Computed values

At the PBEsol level, rock-salt AgCl shows a conduction-band effective mass of 0.25 m_e. As measured, it has an electron mass of 0.302 m_e.

At the HSE06@PBE level, monoclinic GaAlO3 (C2/m) shows a calculated direct band gap of 5.360 eV. In experiments on GaAlO3 (alloy, R-3c), the band gap is 6.45 eV (film, XPS energy-loss onset).